DFT results

- Sr2YScPd4Zn4 (C2/m): GGA-PBEsol lowest q = 0 optical phonon frequency ν_opt (minus sign if imaginary) 37.24 cm-1
- HoFe3Zn2 (P6/mmm): PBEsol+SOC total magnetic moment per atom 1.48 μ_B/atom
- ordered Zn2PdGa0.5Al0.5 (P-6m2): r²SCAN density ρ 7.689 g/cm³, mean nearest-neighbour distance 2.524 Å, lattice parameter a 4.234 Å, unit-cell parameter c 7.944 Å, Zn-site bond length averaged over the 11 nearest neighbours 2.760 Å
- RbYIn2Cl6 (R3): HSE effective mass of electrons 0.98 m₀
- RhNi2Cu5 (C2/m): MACE-MPA-0 (machine-learned potential) lowest q = 0 optical phonon frequency ν_opt (minus sign if imaginary) 103.7 cm-1
- Co4Rh (I4/m): r²SCAN V/N 11.7 Å³ per atom
- TiMn2Se6 (P-3m1), at 2 gigapascals: HSE largest local spin magnetic moment μ_spin 3.687 Bohr magnetons
- AgGaS2 (R-3m), +2.25% shear strain between [11-20] and [1-100]: HSE theoretical smallest valence-to-conduction band gap at the same k-point 2.270 eV, hole effective mass (harmonic mean over directions) 0.556 m₀, E_strain 1.062 meV atom⁻¹, stress in shear 0.735 GPa; vs expt.: unstrained AgGaS2 (chalcopyrite, I-42d): band gap = 2.64 eV
- CuAl2O4 (Fd-3m), -1% strain applied along the [001] axis: r2SCAN+SOC (remark: doubtful: the cells may differ in a second way, such as a distortion that only some of them made, so their differences needn't come from the stated change) density of electronic states g(E) within roughly 0.4 eV on either side of the Fermi level 0.260 states/eV per atom, largest local spin magnetic moment μ_spin 0.701 Bohr magnetons
- In5GaAs2Sb4 (Pm), +0.5% strain applied along the [010] axis: r²SCAN lattice parameter a 7.114 Å, unit cell dimension b 4.104 Å, unit-cell parameter c 10.62 Å, density ρ 6.859 g/cm³, mean nearest-neighbour distance 2.881 Å, minimum distance from Sb to its nearest neighbors 2.964 Å
- Ta2NbPO10 (Cm): GGA-PBEsol density ρ 6.676 g/cm³, mean nearest-neighbour distance 1.777 Å, lattice parameter a 7.096 Å, unit cell dimension b 7.182 Å, unit-cell parameter c 7.065 Å, β angle of the conventional unit cell 116.8 deg
- ordered CuInS1.5Te0.5 (C2): HSE theoretical E_gap 1.18 eV
- NiAs-type BaO (P63/mmc), at 4 GPa: LDA V/N 18.4 Å³ per atom
- CuAlS2 (P42/m): r²SCAN E_form -0.83 eV atom⁻¹
- orthorhombic SnSe (Pnma): HSE theoretical smallest valence-to-conduction band gap at the same k-point 1.410 eV; vs expt.: smallest direct gap = 1.05 eV (orthorhombic layered Pmcn, 300 K, polarised white-light reflection/transmission)
- Nb2Si3C5 (I-4m2), (001) plane strained biaxially by -1.2%: GGA-PBEsol density of electronic states g(E) within roughly 0.2 eV on either side of the Fermi level 0.259 states/eV per atom, E_strain 3.675 meV atom⁻¹, mean in-plane stress σ∥ (positive = tensile) -4.118 GPa